DFT results

Q: What does PBEsol give for lithium scandium tetrafluoride (LiScF4) (R-3m) (shear strain of +1.5% between the [0001] and [1-100] directions) (remark: doubtful)?
A: The electron effective mass is 7.79 m_0.

Q: What does GLLB-SC give for a two-dimensional (2D) nanosheet of Hf2 Se6 Zr1?
A: The electron effective mass is 0.36 m_0.

Task: estimate the SCAN result for tin(IV) fluoride (SnF4) (I4/mmm) (-0.8% isotropic strain within the (001) plane).
Answer: electron effective mass 0.56 m_0

Q: What does PBEsol+D3 give for CsPb2Br5 (I4/mcm) (remark: doubtful)?
A: The electron effective mass is 0.46 m_0.

Q: What does r2SCAN give for Al6 As5 P1 (Pm) ((001) biaxial strain, ε∥ = -4.5%, ε⊥ = 0)?
A: The electron effective mass is 0.29 m_0.

In the lab, SrTiO3 (Pm-3m) shows an electron mass of 1.5 mₑ (a cyclotron mass, at a low temperature, by quantum oscillations, on electron-doped single crystals).
Task: estimate the PBE result for cubic STO (uniaxial strain ∥ [110]: +2.4%).
Answer: electron effective mass 0.59 m_0

Task: estimate the GLLB-SC result for SnPbO3 (Amm2) (-1.2% biaxial strain in the (001) plane).
Answer: electron effective mass 0.33 m_0

Task: estimate the PBEsol result for TiSi2O6 (C2/c).
Answer: electron effective mass 7.50 m_0

Q: What does PBEsol give for C2 Si1 Zr1 (R3m)?
A: The electron effective mass is 0.49 m_0.

Q: What does GFN1-xTB (tight binding) give for Ge1 N8 Si4 Sn1 (P1) (uniaxial strain ∥ [100]: -2.4%)?
A: The electron effective mass is 0.78 m_0.

Q: What does PBEsol give for Ag1 K1 Te1 (P4/nmm)?
A: The electron effective mass is 0.13 m_0.

Task: estimate the LDA result for Al5 As8 Ga3 (P3m1) (+2.4% isotropic strain within the (11-20) plane).
Answer: electron effective mass 0.07 m_0

Q: What does PBE give for O6 Si2 Sn1 (C222)?
A: The electron effective mass is 0.63 m_0.

Task: estimate the GFN1-xTB (tight binding) result for Ge1 N8 Si5 (I-4) (+3% isotropic strain within the (100) plane).
Answer: electron effective mass 0.83 m_0

Q: What does PBE give for Al1 Ga1 In1 N3 (Cm) ((010) biaxial strain, ε∥ = +2.4%, ε⊥ = 0)?
A: The electron effective mass is 0.13 m_0.

Q: What does PBEsol give for spinel magnesium orthosilicate?
A: The electron effective mass is 0.38 m_0.